AlCdMgN₅Si₂ (P2₁, monoclinic) by HSE06 => calculated direct gap Eg^dir 4.30 eV, calculated band gap with SOC 3.93 eV, ρ 4.37 g/cm3, energy above the convex hull of competing phases 51 meV atom⁻¹
NaO₃Te (P2₁/c, monoclinic) by HSE06 => calculated direct gap Eg^dir 2.43 eV, calculated band gap with SOC 1.53 eV
SmZnAsO (P4/nmm) by HSE06 (remark: 4f levels left out) => calculated direct gap Eg^dir 1.77 eV, calculated band gap with SOC 1.66 eV; vs observed: band gap = 1.9 eV (optical)
nickel aluminum titanium oxide (NiAl₂TiO₆) (R3, rhombohedral) by r2SCAN+U => calculated direct gap Eg^dir 3.34 eV
Li₂CaSiO₄ (lithium calcium orthosilicate) (I-42m, tetragonal) by HSE06 => calculated direct gap Eg^dir 7.80 eV
cesium silver iodide (CsAg₂I₃) (Pnma, orthorhombic) by PBE0 => calculated direct gap Eg^dir 4.09 eV, ρ 4.70 g/cm3
Al₂I₃Li₄SbTe₂ (P-4m2, tetragonal) by HSE06 => calculated direct gap Eg^dir 2.20 eV
Sr₂SnO₄ (distrontium stannate) (Cmce, orthorhombic) by HSE06 => calculated direct gap Eg^dir 4.72 eV, calculated band gap with SOC 4.61 eV; vs observed: optical gap = 4.6 eV (roughly, at an unstated temperature, by optical absorption)